Simulation summary

According to PBEsol, SnGeSe4 [P21/c] (+1.6% uniaxial strain along [010]) has a longest distance from Ge to its first shell of neighbours of 2.798 Å and a mean transverse strain of -0.473 %. At the PBE0@PBE level, Cs2O [#166] (+4.5% shear, axes [0001] and [1-100]) shows a theoretical smallest direct gap of 3.043 eV. Experiment gives unstrained Cs2O (R-3m) a smallest direct gap of 2.2 eV (powder, 4.2 K, optical absorption). At the PBEsol level, B1 MgO shows a formation energy of -2.79 eV/atom. When it is measured, the formation enthalpy is -601.5 kJ/mol (periclase, 298 K, assessed for consistency with phase equilibria). According to PET-OMat-S (machine-learned potential), Pd2FeCo [Pmm2] has a bulk modulus of 164 GPa. At the r²SCAN level, a sheet of CaMg2I6 shows an ionization potential of 6.74 eV. According to PBE, Zr4Ti2NbN7 [R-3m] has a volume of 11.2 Å³/atom. According to revTPSS, In2Zr3Na3C2 [#115] has a density of states within about 0.2 eV of the Fermi level of 0.568 states/eV per atom. According to MACE-MPA-0 (machine-learned potential), Ti2HfBaO7 [#74] has a volume of 12.6 Å³/atom.